At the PBE+D3(BJ)-ATM level, zinc-blende gallium(III) nitride [#216] (biaxial ε_∥ = +2.4%, (001) plane) shows a static permittivity of 11.1. Experimentally, unstrained GaN (zincblende, F-43m) has a static permittivity of 9.4 (300 K).
At the DFT (PBEsol) level, perovskite KMgF3 [Pm-3m] shows a static permittivity of 7.0. Measurements on it find a static permittivity of 5.98.
According to r2SCAN meta-GGA, tetragonal hafnia (remark: doubtful: two programs disagree under PBEsol) has a static permittivity of 120.6. In the lab, HfO2 (phase not stated) shows a static permittivity of 25 (298 K).
At the DFT (PBEsol) level, hexagonal GaInO3 [P63/mmc] shows a static permittivity of 12.6.
At the DFT (PBE) level, yttria (Y2O3) [#167] (biaxial ε_∥ = +0.75%, (0001) plane) shows a static permittivity of 17.4. In the lab, Y2O3 (Ia-3) shows a static permittivity of 15 (gate dielectric).
At the DFT (PBEsol) level, w-boron nitride [#186] (biaxial ε_∥ = -0.8%, (10-10) plane) shows a static permittivity of 6.7. In the lab, unstrained BN (hexagonal, P63/mmc) shows a static permittivity of 4.1 (ceramic).
At the DFT-LDA level, cubic perovskite BZO (biaxial ε_∥ = -1.5%, (001) plane) shows a static permittivity of 63.9. When unstrained BaZrO3 (cubic perovskite, Pm-3m) is measured, the static permittivity is 40 (ceramic, 10 K, dielectric spectroscopy).
According to PBE+D3(BJ), BiBr3 [C2/m] has a static permittivity of 11.4.
At the DFT (PBEsol) level, Mg3ZnO4 [#65] ((001)-plane biaxial strain: +2.4%, cell clamped out of plane) shows a static permittivity of 15.5.
According to DFT (PBE), strontium dicarbide-II (uniaxial strain ∥ [001]: -3%, transverse dimensions constant) has a static permittivity of 9.0.
At the DFT (PBEsol) level, NaCl-type barium selenide (biaxial ε_∥ = +0.75%, (001) plane) shows a static permittivity of 14.0. In experiments on unstrained BaSe (Fm-3m), the static permittivity is 10.7.
At the DFT (PBEsol) level, gallium(III) oxide (Ga2O3) [#160] shows a static permittivity of 20.6. As measured, Ga2O3 (β, monoclinic, C2/m) has a static permittivity of 10.
According to r2SCAN meta-GGA, LiTaS3 [#161] (remark: doubtful) has a static permittivity of 74.3.
At the DFT (PBEsol) level, CdZn3S3Se [P3m1] shows a static permittivity of 9.6.
At the DFT (PBEsol) level, antifluorite dipotassium oxide (+0.8% axial strain in the [111] direction) shows a static permittivity of 8.7. Experiment gives unstrained K2O (Fm-3m) a static permittivity of 16 (at 450 MHz).
According to DFT (PBEsol), CdZnS2 [P3m1] (-1% uniaxial strain along [0001]) has a static permittivity of 9.4.